DFT (r2SCAN) run on Ce2NiPuS5 in Cmc2_1, no. 36 finished: mean atomic volume = 21.5 Å³/atom
DFT (r2SCAN) run on Ti6GaSb in Pm-3, no. 200 finished: mean atomic volume = 17.0 Å³/atom
DFT (r2SCAN) run on Co2MnAl in P4/mmm finished: mean atomic volume = 11.4 Å³/atom
r2SCAN+rVV10 run on C4H10BN3 in P21/c finished: mean atomic volume = 8.4 Å³/atom; vs experiment: volume = 9.30 Å³/atom (203 K, diffraction)
DFT (r2SCAN) run on La2Pt4InGa3 in P-4m2, no. 115 finished: mean atomic volume = 20.3 Å³/atom
DFT (r2SCAN) run on TmMnGe in Pnma, no. 62 finished: mean atomic volume = 19.1 Å³/atom; vs experiment: volume = 18.95 Å³/atom (diffraction)
DFT (r2SCAN) run on Mn2NiPtN in P4/mmm, no. 123 finished: mean atomic volume = 11.8 Å³/atom
r2SCAN+U+rVV10 run on RbMoBr6 in C2/c finished: mean atomic volume = 32.6 Å³/atom
r2SCAN+rVV10 run on CsCrP2Se7 in C2, no. 5 finished: mean atomic volume = 28.6 Å³/atom
DFT (r2SCAN) run on La2YScS6 in P21/c finished: mean atomic volume = 24.1 Å³/atom
DFT (r2SCAN) run on Ti4Mo2C3P3 in C2/c, no. 15 finished: mean atomic volume = 12.5 Å³/atom
r2SCAN+U+rVV10 run on RbTlFeCl5 in C2/c, no. 15 finished: mean atomic volume = 30.5 Å³/atom
r2SCAN+U run on Ac4Ni3FeO12 in P-1, no. 2 finished: mean atomic volume = 12.1 Å³/atom
DFT (r2SCAN) run on Co3Ni2Ir3 in C2/m, no. 12 finished: mean atomic volume = 12.3 Å³/atom
DFT (r2SCAN) run on Ba7PtAu3 in Cm finished: mean atomic volume = 41.0 Å³/atom
DFT (r2SCAN) run on YZrNi10 in Pmmm finished: mean atomic volume = 12.9 Å³/atom